{"compound": "α-Al2O3", "space_group": "R-3c", "method": "r2SCAN meta-GGA", "remark": "without LO-TO splitting", "highest Γ-point phonon frequency [1/cm]": 758, "experiment": "highest zone-centre phonon = 751 cm⁻¹ (corundum, ceramic, Raman backscattering)"}
{"compound": "YInO3", "space_group": "P63cm", "method": "r2SCAN meta-GGA", "remark": "without LO-TO splitting", "highest Γ-point phonon frequency [1/cm]": 640, "experiment": "highest zone-centre phonon = 611 cm⁻¹ (powder, 295 K, Raman)"}
{"compound": "AcInO3", "space_group": "Pnma", "method": "r2SCAN meta-GGA", "remark": "without LO-TO splitting", "highest Γ-point phonon frequency [1/cm]": 620}
{"compound": "Li4Sc3Zr7Ir8Cu3Sn6Sb4", "space_group": "Cm", "method": "r2SCAN meta-GGA", "remark": "without LO-TO splitting", "highest Γ-point phonon frequency [1/cm]": 400}
{"compound": "Tm2Hf2O7", "space_group": "Ama2", "method": "HSE06 hybrid DFT", "remark": "without LO-TO splitting", "highest Γ-point phonon frequency [1/cm]": 833}
{"compound": "GaAlO3", "space_group": "R32", "method": "HSE06 hybrid DFT", "remark": "without LO-TO splitting", "highest Γ-point phonon frequency [1/cm]": 732}
{"compound": "Gd2MgZrO6", "space_group": "Ibca", "method": "HSE06 hybrid DFT", "remark": "without LO-TO splitting", "highest Γ-point phonon frequency [1/cm]": 673}
{"compound": "HfGe2O6", "space_group": "P42/mnm", "method": "r2SCAN meta-GGA", "remark": "without LO-TO splitting", "highest Γ-point phonon frequency [1/cm]": 853}
{"compound": "AlTaO4", "space_group": "C2/m", "method": "r2SCAN meta-GGA", "remark": "without LO-TO splitting", "highest Γ-point phonon frequency [1/cm]": 948}
{"compound": "SrTa2O6", "space_group": "Aea2", "method": "HSE06 hybrid DFT", "remark": "without LO-TO splitting", "highest Γ-point phonon frequency [1/cm]": 910}
{"compound": "Lu2MgGeO6", "space_group": "P21/c", "method": "HSE06 hybrid DFT", "remark": "without LO-TO splitting", "highest Γ-point phonon frequency [1/cm]": 699}
{"compound": "Pb2BeSi2O7", "space_group": "P42/mnm", "method": "r2SCAN meta-GGA", "remark": "without LO-TO splitting", "highest Γ-point phonon frequency [1/cm]": 1053}